Calculated properties

| Crystal | Symmetry | Case | Theory | Result | experimental value |
|---|---|---|---|---|---|
| Ca2PtAu | P4/mmm | - | r²SCAN | a 3.544 angstrom; c 7.075 angstrom; theoretical density 8.826 g cm⁻³; avg. NN distance rNN 3.040 angstrom; minimum atomic pair distance r_min 3.013 angstrom | - |
| CaNiGe | No. 129 | substitutional Ga on the Ge site (Ga_Ge), 1/8 substitution | r²SCAN | a 4.166 angstrom; c 6.630 angstrom; ⟨d⟩ from the doped site to its 4 NNs 2.430 angstrom; relative change in volume per atom 0.503 % | - |
| Ba2PdCuAl6 | No. 166 | - | r²SCAN | a 6.629 angstrom; c 17.94 angstrom | - |
| Mg3BN3 | No. 176 | - | HSE06 | a 6.019 angstrom; c 4.471 angstrom | - |
| BaCaZnSb2 | No. 36 | - | r²SCAN | a 4.659 angstrom; lattice constant b 18.32 angstrom; c 7.413 angstrom | - |
| SiO2 | Ibam | Be substituting for Si (site 2 of 2), 1 in 12 | HSE06 | a 5.010 angstrom; lattice constant b 10.95 angstrom; c 8.899 angstrom; ⟨d⟩ from the doped site to its 4 NNs 1.615 angstrom; relative change in volume per atom -0.352 % | - |
| CoAu2CuSn4 | No. 10 | - | r²SCAN | a 5.300 angstrom; lattice constant b 4.179 angstrom; c 7.180 angstrom | - |
| FeOCl-type ZrNI | - | - | HSE06+D3 | a 3.723 angstrom; lattice constant b 4.090 angstrom; c 9.710 angstrom; theoretical density 5.215 g cm⁻³; avg. NN distance rNN 2.411 angstrom; average distance from I to its 2 nearest neighbors 2.958 angstrom | a = 4.114, b = 3.724, c = 9.431 Å (on the paper's own axes), density 5.31 g/cm³ (FeOCl type, X-ray density, X-ray powder diffraction) |